DFT results

formula & space group & lab value & method & atomic volume [A^3/atom] \\
\hline
Sr2BeN2 & I4/mmm & - & HSE & 17.1 \\
ordered Mg2Ge0.5Si0.5 & R-3m & - & r²SCAN+rVV10 & 21.1 \\
Al2Nb3 & P4/mbm & - & r²SCAN & 17.1 \\
CaI2 & P-3m1 & - & HSE06+D3 & 38.1 \\
Ba3OTe2 & Pnma & - & r²SCAN+rVV10 & 36.3 \\
BCNiZr & P4/nmm & - & r²SCAN & 10.7 \\
PdRh2Se4 & Fd-3m & - & r²SCAN+rVV10 & 19.8 \\
thortveitite-type In2O7Si2 & - & volume 11.89 Å³/atom (300 K, diffraction) & r²SCAN & 12.0 \\
Ag40O32Si7Ti & Cm & - & r²SCANh & 14.2 \\
Bi4Sc5Se & I4/mmm & - & r²SCAN+rVV10 & 25.5 \\
pyrochlore Lu2O7V2 & - & - & r²SCAN+U+rVV10 & 11.0 \\
BCCoZr & P4/nmm & - & r²SCAN & 10.5 \\
BF3N4S4 & P2_1/c & volume 16.53 Å³/atom (diffraction) & r²SCAN+rVV10 & 15.3 \\
C3Mo2Ta2 & R-3m & - & r²SCAN & 11.8 \\
NaSbTe2 & R-3m & - & r²SCAN & 31.7 \\
Li5SnP3 & C2/c & - & r²SCAN & 17.7 \\
BiLiPu & P6_3/mmc & - & r²SCAN & 25.2 \\
Ge3SbTe5Tl & Cm & - & HSE & 30.7 \\
TiWB2 & Amm2 & - & r²SCAN & 10.2 \\
BaZrO3 & P63/mmc & BaZrO3 (Pm-3m): volume 14.73 Å³/atom (diffraction) & r²SCAN & 15.5 \\
ordered GeSe0.75S0.25 & Pm & - & HSE & 23.5 \\
Ag16Hg8Sn7VSe8S24 & Cm & - & r²SCAN+rVV10 & 24.7 \\
CN2OScZr3 & P4/mmm & - & r²SCAN & 12.1 \\
Eu2Mo3O12 & C2/c & volume 13.86 Å³/atom (300 K, diffraction) & r²SCAN & 13.9 \\
Sr7Bi16CuO48 & C2/m & - & HSE & 15.6 \\
ordered W0.125Mo0.875F6 & Immm & - & HSE06+D3 & 18.0 \\
CrB-type IrTh & - & - & r²SCAN & 23.4 \\
CaCd4O5 & P-6m2 & - & r²SCAN+rVV10 & 15.3 \\
CuGaHg2S4 & I-42m & - & r²SCAN+rVV10 & 21.7 \\
SrZn2O3 & Pmn21 & - & HSE & 13.9 \\
NiGa7Al8Sb16 & P1 & - & GGA-PBEsol & 28.4 \\
Nd8NiCr7O24 & P-1 & - & r²SCAN+U & 11.6 \\